Calculated properties

Task: estimate the GGA-PBE result for AlGaP2 (P3m1).
Answer: volume per atom 21 Å³ per atom

Q: What does GGA-PBE give for NbW (P4/mmm)?
A: The electronic density of states near the Fermi level (within about 0.2 eV) is 0.662 states/eV per atom and the Fermi-surface average of v_F is 7.194 10⁵ m/s.

Q: What does r²SCAN give for trigonal Au4Ag5Sn3 (P3m1) (remark: doubtful: it includes the strain energy of another functional's geometry)?
A: The formation enthalpy is 0.0 eV atom⁻¹.

Q: What does MACE-MPA-0 (machine-learned potential) give for tetragonal Ca2PbSnO6 (P4/mmm)?
A: The incompressibility is 140 GPa.

Task: estimate the PET-MAD-S 1.6 (machine-learned potential) result for monoclinic GeSi3C3Sn (Pm).
Answer: lowest ω_opt(Γ) (< 0 if imaginary) 107.2 1/cm

Task: estimate the r²SCAN result for monoclinic ordered In0.5Al0.5N (Cm).
Answer: formation enthalpy -0.8 eV atom⁻¹

Measurements on Cu (Fm-3m) find a volume of 11.58 Å³/atom (diffraction).
Q: What does LDA give for cubic copper (Fm-3m)?
A: The volume per atom is 11 Å³ per atom.

Experimentally, Si3N4 (Fd-3m) has a band gap of 4.85 eV (powder, soft X-ray emission and absorption).
Task: estimate the PW91 result for beta-trisilicon tetranitride (started as P63/m).
Answer: theoretical band gap 4.3 eV

Task: estimate the GGA-PBEsol result for hexagonal VSSe (P6_3mc) (remark: doubtful: it includes the strain energy of another functional's geometry).
Answer: formation enthalpy -0.9 eV atom⁻¹

Experiment gives SiO2 (low quartz, P3121) a formation enthalpy of -910.86 kJ/mol (298.15 K, fluorine combustion calorimetry).
Task: estimate the RPBE result for tetragonal silicon(IV) oxide (I-4) (remark: doubtful: it includes the strain energy of another functional's geometry).
Answer: formation enthalpy -2.7 eV atom⁻¹

Task: estimate the HSE03 result for rhombohedral GaB3SbAs3 (R3m) (on the lattice of GaB3SbP3) (remark: doubtful: the gap is so narrow that the bands may be crossed or inverted).
Answer: theoretical band gap 0.1 eV

Task: estimate the LDA result for Tl2TeCl6 (Fm-3m) (+1.5% biaxial strain in the (001) plane, other dimensions held) (remark: doubtful).
Answer: harmonic mean of the directional hole effective masses 3.018 mₑ

Task: estimate the SevenNet-0 (machine-learned potential) result for tetragonal Ca2LaGeP (P4mm) (remark: doubtful: it relaxed to a cell whose proportions differ from the given one's by over 8%; without LO-TO splitting).
Answer: highest optical phonon frequency at Γ 258 1/cm

Task: estimate the r2SCAN+D3(BJ) result for trigonal CuSbPCl (P3m1).
Answer: theoretical smallest direct gap 0.973 eV

Q: What does GGA-PBEsol give for NaLiBa2Sb2 (P-62m)?
A: The harmonic mean of the directional hole effective masses is 0.217 mₑ.

Experimentally, unstrained Na3BiO4 (monoclinic, P2/c) has a band gap of 2.61 eV (powder).
Q: What does HSE06@PBE give for orthorhombic Na3BiO4 (Cmmm) (-2.4% biaxial strain in the (001) plane)?
A: The theoretical smallest direct gap is 2.537 eV.

Task: estimate the r²SCAN result for rhombohedral In3GaAlAs5 (R3m).
Answer: volume per atom 26 Å³ per atom

Task: estimate the LDA result for Mn6GaBi (P-6m2) (remark: doubtful).
Answer: volume per atom 12 Å³ per atom

Task: estimate the SevenNet-l3i5 (machine-learned potential) result for trigonal MgZn2Se3 (P3m1).
Answer: formation enthalpy -0.9 eV atom⁻¹

Q: What does GGA-PBE give for tetragonal RbCuMnN2 (P-4m2) (on the lattice of RbCuTaN2)?
A: The mean NN distance is 2.261 Å and the mean distance between the manganese site and the 4 closest atoms is 2.034 Å.

In the lab, unstrained SiC (P3m1) shows a volume of 10.33 Å³/atom (diffraction).
Task: estimate the Tersoff (force field) result for 21R-carborundum (-1.6% biaxial strain in the (0001) plane).
Answer: volume per atom 10 Å³ per atom

Task: estimate the GGA-PBEsol result for tetragonal Sr2SnRuO6 (I4/m).
Answer: electronic density of states near the Fermi level (within about 0.2 eV) 0.456 states/eV per atom, spin polarization near the Fermi level -99.43 % and largest local magnetic moment (spin contribution) 1.393 μB

Task: estimate the GGA-PBEsol result for orthorhombic Ag2Ga2SeTe3 (Pmm2) (at 4.5 GPa).
Answer: volume per atom 22 Å³ per atom

Q: What does MACE-MPA-0 (machine-learned potential) give for trigonal GaAl2P3 (P3m1)?
A: The volume per atom is 21 Å³ per atom.